Measurements on unstrained KBr (rock salt, Fm-3m) find a band gap of 7.4 eV (mostly low-temperature values). Calculations on cubic KBr (potassium bromide) [Fm-3m, no. 225] (constrained to the RbBr lattice) with GW (G0W0 from PBE) yield a calculated band gap of 6.9 eV. With rev-vdW-DF2, we obtain for hexagonal CrVTe4 [P-6m2, no. 187] (remark: doubtful) a DOS near EF (about ±0.2 eV) of 0.346 states/eV per atom and a DOS spin polarization near EF of -21.50 %. In the lab, Si0.5Ge0.5 (diamond-type random alloy, Fd-3m) shows a highest zone-centre phonon of 490 cm⁻¹ (film, 300 K, Raman scattering). With Tersoff (force field), we obtain for SiGe [P-3m1] (+3% biaxial strain in the (0001) plane) (remark: without LO-TO splitting) a highest phonon wavenumber at q = 0 (without LO–TO splitting) of 465 cm⁻¹. Calculations on cubic K2AgAlCl6 [Fm-3m, no. 225] with DFT (PBE) yield a compression modulus of 29 GPa.